Computed values

HSEsol predicts that MnFe$_4$Pt$_3$ (space group Pmm2) (remark: not the ground state; doubtful: this method may have relaxed the cell to another structure than the given one) has an atomic volume of 14 Å³/atom.
PBEsol predicts that W$_4$IrRhAl$_6$ (space group P$\bar{3}$m1) has an atomic volume of 14 Å³/atom.
HSE06 gives Mo$_3$Pt$_2$Cu$_3$ (space group R32) an atomic volume of 14 Å³/atom.
B1WC predicts that Na$_2$BePbP$_2$ (space group P3m1) ((0001) in-plane biaxial strain of -1%) has an atomic volume of 21 Å³/atom.
rVV10 gives C$_4$H$_{10}$Cl$_2$N$_{10}$Zn (space group C2/c) (at p = 4 GPa) an atomic volume of 9 Å³/atom. Experiment gives C4H10Cl2N10Zn (C2/c) at ambient pressure a volume of 11.06 Å³/atom (120 K, diffraction).
rev-vdW-DF2 predicts that silicon (space group R$\bar{3}$m) has an atomic volume of 15 Å³/atom. When Si (Fd-3m) is measured, the volume is 20.02 Å³/atom (diffraction).
PET-MAD-S 1.6 (machine-learned potential) gives AgAl$_3$ (space group P6$_3$/mmc) an atomic volume of 18 Å³/atom.
r²SCAN-L gives Ti5W4Ir (space group P4/mmm) an atomic volume of 16 Å³/atom.
r2SCAN predicts that Pd$_4$Mg$_3$Al (space group Im$\bar{3}$m) has an atomic volume of 15 Å³/atom.
HSE06 gives Ti$_3$Pt$_4$Bi$_4$ (space group I$\bar{4}$2m) ((100) in-plane biaxial strain of +1%) an atomic volume of 23 Å³/atom.
r2SCAN gives FeCoIn (space group P6$_3$/mmc) an atomic volume of 14 Å³/atom.
PBEsol predicts that PdAg6Au2In3 (space group P3m1) has an atomic volume of 18 Å³/atom.
r2SCAN gives CuMoFe$_2$Pt$_4$ (space group P4/mmm) ((001) in-plane biaxial strain of +1.5%) an atomic volume of 14 Å³/atom.
HSE06+D3 gives TeO2 (space group C2/c) an atomic volume of 16 Å³/atom. Measurements on TeO2 (P41212) find a volume of 14.70 Å³/atom (diffraction).
PBEsol predicts that Hf$_2$Zr$_6$ON (space group Fm$\bar{3}$m) (uniaxially strained by -1% along [110]) has an atomic volume of 18 Å³/atom.
r2SCAN gives plutonium trihydride (space group P6$_3$/mmc) an atomic volume of 10 Å³/atom.